MnNiTaTi [F-43m], +1% biaxial strain in (001), no Poisson relaxation / DFT-PBEsol (remark: without LO-TO splitting) / maximum zone-center phonon frequency (no LO-TO splitting) 253 cm^-1
GaAlIn2PAs3 [Pmm2] / PET-OMAD-S (machine-learned potential) (remark: without LO-TO splitting) / maximum zone-center phonon frequency (no LO-TO splitting) 338 cm^-1
AlNbPd2 [P4/mmm], at 6 gigapascals / HISS (remark: without LO-TO splitting) / maximum zone-center phonon frequency (no LO-TO splitting) 327 cm^-1
S2Te2VW [P-6m2] / r2SCAN+rVV10 (remark: without LO-TO splitting) / maximum zone-center phonon frequency (no LO-TO splitting) 392 cm^-1
BaBr6Ge2 [C2/m] / r2SCAN+rVV10 (remark: without LO-TO splitting) / maximum zone-center phonon frequency (no LO-TO splitting) 168 cm^-1
Ni8Sn [I4/mmm], +3% equibiaxial strain in (001) / DFT-PBEsol (remark: without LO-TO splitting) / maximum zone-center phonon frequency (no LO-TO splitting) 263 cm^-1
zinc-blende ZnS [F-43m], +4.5% shear strain between [110] and [001] / DFT-PBEsol (remark: without LO-TO splitting) / maximum zone-center phonon frequency (no LO-TO splitting) 283 cm^-1 [expt.: unstrained ZnS (F-43m): highest zone-centre phonon = 277 cm⁻¹ (Raman scattering at room temperature)]
InAsO4 [Cmcm] / PET-OMat-S+D3(BJ) (machine-learned potential) (remark: without LO-TO splitting) / maximum zone-center phonon frequency (no LO-TO splitting) 860 cm^-1
diyttrium carbide electride / DFT-r2SCAN (remark: without LO-TO splitting) / maximum zone-center phonon frequency (no LO-TO splitting) 402 cm^-1
As2NaRbZn2 [P-3m1] / PET-OMat-S (machine-learned potential) (remark: without LO-TO splitting) / maximum zone-center phonon frequency (no LO-TO splitting) 230 cm^-1
CdMg2O4Zn [I-4] / DFT-r2SCAN (remark: without LO-TO splitting) / maximum zone-center phonon frequency (no LO-TO splitting) 555 cm^-1
CMgSc2Sn [P4/mmm] / SevenNet-0 (machine-learned potential) (remark: without LO-TO splitting) / maximum zone-center phonon frequency (no LO-TO splitting) 416 cm^-1